| formula | space group | functional | result | expt. |
|---|---|---|---|---|
| Ga2AlB2As5 | Cm, #8 | r²SCAN | density 4.958 g/cm³; mean distance to the nearest neighbour 2.214 Å | - |
| Rb2CoF6 | Fm-3m, #225 | r²SCAN | density 3.784 g/cm³; mean distance to the nearest neighbour 2.107 Å; lattice constant a 8.451 Å; mean distance from the Rb site to its 12 nearest neighbours 2.999 Å | a = 8.46 Å (diffraction) |